First-principles data

La3Cu3Bi4 in I-43d | HSE06 | computed VBM–CBM gap 0.5 eV
silver chromium thiophosphate in P2/c, uniaxial [001] strain of +1.2% | rev-vdW-DF2 (remark: not the ground state) | computed VBM–CBM gap 0.7 eV [observed: unstrained AgCrP2S6 (P2/c): optical gap = 1.32 eV (300 K, absorption onset from transmission and reflection)]
HfZrTaS6 in P3m1, external pressure of 2 GPa | LDA | computed VBM–CBM gap 0.0 eV
InGaAl6P8 in Cm | mBJ | computed VBM–CBM gap 2.3 eV
CsIBr in Cm, Cm atomic arrangement with 100% mixed pairs | r2SCAN | computed VBM–CBM gap 2.0 eV
Fe3Co2Al3 in R3m, external pressure of 12 GPa | BEEF-vdW | computed VBM–CBM gap 0.0 eV
Sr2ScRuO6 in P-1, in the unit cell of Sr2LaRuO6 | WC (remark: doubtful: the gap is so narrow that the bands may be crossed or inverted) | computed VBM–CBM gap 0.0 eV
BaRu2Ge2 in Fddd, (010) in-plane biaxial strain of +3% | SG4 | computed VBM–CBM gap 0.0 eV
FeP2S4 in C2/m | PBEsol | computed VBM–CBM gap 0.0 eV
ScB3N4 in Amm2 | HSE06 | computed VBM–CBM gap 3.4 eV
KNi2Te2 in I4/mmm | HSE06 (remark: doubtful: it relaxed to a cell whose proportions differ from the given one's by over 8%) | computed VBM–CBM gap 0.0 eV
WNi in Pmma | PBEsol | computed VBM–CBM gap 0.0 eV